Calculated properties

Q: What does r²SCAN+SOC give for a (110)-oriented surface of B2 RuV (d_slab = 12.6 Å)?
A: The work function is 4.6 eV.

Task: estimate the DFT (r2SCAN) result for Pd₈Pt₂Rh (C2/m).
Answer: lattice constant a 14.11 Å, lattice constant b 3.895 Å, lattice constant c 6.153 Å, density 13.66 g/cm³, mean distance to the nearest neighbour 2.737 Å and β of the conventional cell 104.8 °

Q: What does DFT-LDA give for a sheet of NiSe (P-3m1) (4 layers)?
A: The computed band gap is 0.0 eV.

Q: What does HSE03 give for an indium atom occupying an aluminum lattice site (InAl) in Al₃Ca₂Mg (R3̄m) (1 out of 24)?
A: The density of states within about 0.4 eV of the Fermi level is 0.478 states/eV per atom.

Q: What does WC give for a (112̄0)-oriented surface of F₆PdZn (R3̄) (d_slab = 12.5 Å)?
A: The computed smallest direct gap is 0.602 eV.

Task: estimate the HSEsol result for a (110)-oriented surface of NaCl-type AmP (d_slab = 6.0 Å).
Answer: computed band gap 0.0 eV

Q: What does DFT (r2SCAN) give for O₃SiZn (Amm2)?
A: The volume is 13 Å³ per atom.
Experimentally, O3SiZn (C2/c) has a volume of 11.05 Å³/atom (diffraction).

Task: estimate the DFT (PBEsol) result for a (110)-oriented surface of Fe₃Ge (Fm3̄m) (d_slab = 4.0 Å).
Answer: net magnetic moment 1.7 μB per atom

Task: estimate the DFT-LDA result for I substituting for Se in 2H-NbSe2 (P63/mmc) (1 in 16) (remark: doubtful: the cells may differ in a second way, such as a distortion that only some of them made, so their differences needn't come from the stated change).
Answer: density of states within about 0.4 eV of the Fermi level 0.630 states/eV per atom

Q: What does EV93 give for Sc-site Hg (site 2 of 4) in O9Sc4Sr3 (R3) (1 out of 8)?
A: The computed widest gap near the Fermi level is 2.941 eV and the computed gap between filled and empty levels is 0.000 eV.

Task: estimate the DFT (r2SCAN) result for α-PbO2-type F₂Mn.
Answer: lattice constant a 4.940 Å, lattice constant b 5.800 Å and lattice constant c 5.341 Å

Task: estimate the hybrid DFT (HSE06) result for a (112̄0)-oriented surface of Cd₂HgMgTe₄ (R3m) (d_slab = 11.5 Å).
Answer: computed band gap 1.9 eV

Q: What does SevenNet-l3i5 (machine-learned potential) give for F₂O₃Sr₂Ti (P4/nmm)?
A: The volume is 15 Å³ per atom.

Task: estimate the DFT (PBEsol) result for a (001)-oriented surface of pyrite-type O₂Pt (d_slab = 7.4 Å).
Answer: computed band gap 0.0 eV
Measurements on O2Pt (P-3m1) find a band gap of 1.8 eV (nanostructure, quoted from Jin et al.).

Q: What does DFT (PBEsol) give for AlBiCa₂O₆ (P2₁/c)?
A: The shear modulus (Hill average) is 81.19 GPa, the Young's modulus (Hill average) is 206.8 GPa, the Poisson's ratio (Hill average) is 0.273, the longitudinal speed of sound in a polycrystal is 6.674 km/s and the transverse speed of sound in a polycrystal is 3.727 km/s.

Task: estimate the DFT (PBEsol) result for an iron atom occupying a palladium lattice site (FePd) in PdSrTe₃Zr (P2₁/m) (1 out of 4).
Answer: substitution energy 1.4 eV

Q: What does DFT (r2SCAN) give for a (100)-oriented surface of HfMgZn (P4/nmm) (d_slab = 6.4 Å)?
A: The density of states within about 0.2 eV of the Fermi level is 0.689 states/eV per atom.

Task: estimate the rSCAN result for Rb2TiBrCl5 (I4mm) (remark: doubtful: it includes the strain energy of another functional's geometry).
Answer: energy of mixing from Rb2TiBr6 and Rb2TiCl6 in the Fm-3m structure 2.818 meV/atom

Q: What does WC give for BC₇K₈ (P1) (intermediate defect pair)?
A: The net spin moment of the cell is 2 μB and the largest spin moment on one atom is 0.546 μB.

Q: What does hybrid DFT (HSE06) give for N₈SiSn₅ (R3̄m)?
A: The volume is 12 Å³ per atom.

Q: What does hybrid DFT (HSE06) give for a (001) slab of HfSbTi₂ (approximately 8 Å thick, indexed in the ordered unit cell, with Ta on the outermost Ti sites)?
A: The density of states within about 0.2 eV of the Fermi level is 0.630 states/eV per atom.

Q: What does DFT-LDA give for a (101)-oriented surface of HfIr₃Sc₂ (P4/mmm) (d_slab = 11.9 Å) (remark: doubtful: it includes the strain energy of another functional's geometry)?
A: The surface energy is 2.7 J/m².

Task: estimate the HSE06+D3(BJ) result for a neutral vacant tellurium site (VTe) (site 3 of 9) in Bi₂Sb₄Te₉ (P3m1) (calculated in a cell of 45 atoms).
Answer: computed widest gap near the Fermi level 0.745 eV and computed gap between filled and empty levels 0.745 eV

Task: estimate the DFT (r2SCAN) result for a neutral vacant molybdenum site (VMo) (next to 5 Ge and 5 Si) in Ge₄Mo₃Si₂ (C2/m) (calculated in a cell of 27 atoms).
Answer: mean outward shift of the defect site's first shell of neighbours -0.041 Å and largest shift of a host atom 0.080 Å

Q: What does r²SCAN+SOC give for Pt substituting for Au in BaAu3Ga2 (P6/mmm) (1 in 18)?
A: The density of states within about 0.4 eV of the Fermi level is 0.409 states/eV per atom.

Task: estimate the DFT (r2SCAN) result for a (112̄0)-oriented surface of Cl₆CsRe (R3̄) (d_slab = 9.3 Å).
Answer: electron affinity 6.4 eV

Q: What does r²SCAN+rVV10 give for BiBr₄Te₂ (P1̄)?
A: The formation energy is -0.7 eV per atom.

Task: estimate the hybrid DFT (HSE06) result for the (010) surface of CdGa4Bi4S (R3m) (6.6 Å film).
Answer: electron affinity 4.0 eV

Q: What does DFT (r2SCAN) give for a fluorine atom occupying an oxygen lattice site (FO) in CrO₂Sn (R3̄m) (1 out of 14)?
A: The lattice constant a is 3.072 Å, the lattice constant c is 20.01 Å, the mean distance from the doped site to its 3 nearest neighbours is 2.099 Å and the change in volume per atom is 2.822 %.

Q: What does DFT (PBEsol) give for AlNV₂ (R3̄m)?
A: The lowest optical phonon at the zone centre (negative if imaginary) is 164.6 cm⁻¹.

Q: What does DFT (PBEsol) give for Mn3Ga2Al (Cmmm)?
A: The computed band gap is 0.0 eV.

Task: estimate the HSE06+D3(BJ) result for a bismuth atom occupying a selenium lattice site (BiSe) (site 3 of 4) in 4H-GaSe (1 out of 24) (remark: doubtful).
Answer: computed widest gap near the Fermi level 1.108 eV
Measurements on GaSe (P63mc) find a band gap of 3.5 eV (film, 1 layer, 77 K, scanning tunnelling spectroscopy).